{"compound": "Zn₂GeO₄", "space_group": "Pnma", "method": "DFT-HSE06", "volume [Å³/atom]": 13, "experiment": "Zn2GeO4 (R-3): volume 13.41 Å³/atom (diffraction)"}
{"compound": "RaNb₈O₁₄", "space_group": "Pbam", "method": "DFT-r2SCAN", "lattice thermal conductivity along a at 300 K by the Boltzmann equation in r2SCAN [W/(m K)]": 5.23, "lattice thermal conductivity along b at 300 K by the Boltzmann equation in r2SCAN [W/(m K)]": 5.76, "lattice thermal conductivity along c at 300 K by the Boltzmann equation in r2SCAN [W/(m K)]": 7.30, "free path beyond which half of the heat is carried at 300 K by the Boltzmann equation in r2SCAN [nm]": 69.7, "mean lattice thermal conductivity with one isotope of each element at 300 K by the Boltzmann equation in r2SCAN [W/(m K)]": 6.13, "share of the heat-carrying phonons' scattering that is by four-phonon collisions at 300 K by the Boltzmann equation in r2SCAN [%]": 3.1}
{"compound": "Sr₂Mn₂O₅", "space_group": "Pbam", "method": "r²SCAN+U", "remark": "without scattering by spins", "lattice thermal conductivity along a at 300 K by the Boltzmann equation in r2SCAN+U [W/(m K)]": 4.52, "lattice thermal conductivity along b at 300 K by the Boltzmann equation in r2SCAN+U [W/(m K)]": 4.18, "lattice thermal conductivity along c at 300 K by the Boltzmann equation in r2SCAN+U [W/(m K)]": 6.35, "lattice thermal conductivity in its best direction at 300 K by the Boltzmann equation in r2SCAN+U [W/(m K)]": 6.35, "mean lattice thermal conductivity with one isotope of each element at 300 K by the Boltzmann equation in r2SCAN+U [W/(m K)]": 5.04}
{"compound": "CrSb₂S₄Br", "space_group": "C2/m", "method": "DFT-r2SCAN", "largest atomic moment [μB]": 2.78, "magnetisation [T]": 0.00, "lead of parallel spins over the best other order [meV per magnetic atom]": -2}